{"compound": "MnKAs", "space_group": "P4/nmm", "method": "r2SCAN+rVV10, averaged at 300 K", "average hole effective mass [m_e]": 0.74}
{"compound": "LiBiCl4", "space_group": "P-1", "method": "G0W0 with spin-orbit coupling", "calculated electronic band gap [eV]": 4.4}
{"compound": "delafossite LaCuO2", "space_group": "R-3m", "method": "HSE", "static dielectric constant κ": 12}
{"compound": "In2LiNa", "space_group": "F-43m", "method": "GGA-PBE", "magnetic moment [Bohr magnetons per atom]": 0.0}
{"compound": "Hf2Ac3N6", "space_group": "I4/mmm", "method": "r²SCAN", "cell volume per atom [A^3/atom]": 17}
{"compound": "Ga8Rh3Yb3", "space_group": "Immm", "method": "r²SCAN", "cell volume per atom [A^3/atom]": 18}
{"compound": "Cs3Na2H5", "space_group": "I4/mmm", "method": "r2SCAN+rVV10", "cell volume per atom [A^3/atom]": 24}
{"compound": "NbNdO4", "space_group": "P2_1/c", "method": "r2SCAN, of the electrons alone, at long wavelengths", "refractive index": 2.208, "linear birefringence": 0.079}
{"compound": "CdRb2F4", "space_group": "I4/mmm", "method": "r2SCAN+rVV10", "lowest zone-centre optical mode frequency [1/cm]": 62, "maximum phonon frequency ω_max at Γ (with NAC) [1/cm]": 485}
{"compound": "Ga3Ca4Si5", "space_group": "P-6m2", "method": "r2SCAN, for the best-conducting or the mean polarisation", "remark": "above a zero of ε1 at 1.64 eV that is too damped to count", "lowest plasmon energy for the electric field along the most conductive direction or averaged over directions [eV]": 14.10}
{"compound": "Al2YCaSi2", "space_group": "P-6m2", "method": "isotropic Eliashberg theory in r2SCAN", "superconducting transition temperature from isotropic Eliashberg theory [K]": 1.7}
{"compound": "V2SrO6", "space_group": "C2/m", "method": "r²SCAN", "electronic part of the relative permittivity at the r²SCAN level": 3.74}
{"compound": "Cu2CsI3", "space_group": "Cmcm", "method": "r2SCAN+rVV10", "cell volume per atom [A^3/atom]": 34, "expt.": "volume = 34.94 Å³/atom (diffraction)"}
{"compound": "Co2MnO6", "space_group": "C2/m", "method": "r²SCAN", "largest atom-resolved magnetic moment [Bohr magnetons]": 2.36, "saturation magnetization [T]": 0.00, "absolute spin polarisation at the Fermi level [%]": 0.0, "energy advantage of parallel spin alignment over the best alternative arrangement [meV per magnetic atom]": -6}
{"compound": "InPb2I5", "space_group": "I4/mcm", "method": "r2SCAN+rVV10", "cell volume per atom [A^3/atom]": 37}
{"compound": "PdSrP", "space_group": "P-6m2", "method": "PBEsol with the coupling to phonons", "γ [mJ/(mol K²)]": 4.29}
{"compound": "AlCaSi", "space_group": "I4_1md", "method": "r2SCAN+rVV10", "magnetic moment [Bohr magnetons per atom]": 0.0}
{"compound": "AlLaH6", "space_group": "R-3", "system": "temperature: 300, bands: hse06, carriers: holes, doping: 19", "method": "strained cells' levels (r2SCAN, without spin-orbit coupling)", "deformation potential E_def of the valence band [eV]": 1.2}
{"compound": "Mg3Pt3Ge2Bi", "space_group": "I-4m2", "method": "r²SCAN", "magnetic moment [Bohr magnetons per atom]": 0.0}
{"compound": "InSnSbO6", "space_group": "P312", "method": "a calculation of effective masses (r2SCAN on HSE06's structure, without spin-orbit coupling)", "smallest principal effective mass of holes [m_e]": 1.54, "hole effective mass in the heaviest direction [m_e]": 16.05, "separation ΔE between the top valence band and the next lower band at the hole band edge [eV]": 0.48, "minimum vertical separation between the two lowest conduction bands near the CBM (r2SCAN) [eV]": 4.97, "minimum energy spacing between the highest and second-highest valence bands near the band edge [eV]": 0.08}
{"compound": "Re2C", "space_group": "P6_3/mmc", "method": "r2SCAN+rVV10", "cell volume per atom [A^3/atom]": 11}
{"compound": "Sn4IrV", "space_group": "I4/mcm", "method": "GGA-PBEsol", "largest atom-resolved magnetic moment [Bohr magnetons]": 2.34, "saturation magnetization [T]": 0.27, "absolute spin polarisation at the Fermi level [%]": 20, "energy advantage of parallel spin alignment over the best alternative arrangement [meV per magnetic atom]": 22}
{"compound": "TlGeI2Br", "space_group": "Cm", "method": "HSE06 with spin-orbit coupling", "HSE06 valence-band-edge Rashba constant [eV Å]": 0.27, "overall uniaxial spin fraction at the conduction band minimum in HSE06 [%]": 82, "difference between the minimum direct gap and the fundamental gap (HSE06+SOC) [eV]": 0.02, "overall uniaxial spin fraction at the valence band maximum in HSE06 [%]": 78, "valence-band-edge valley splitting calculated with HSE06 [meV]": 0.000}
{"compound": "BaSb2O4", "space_group": "C2/m", "method": "HSE", "calculated E_g (direct) [eV]": 4.30}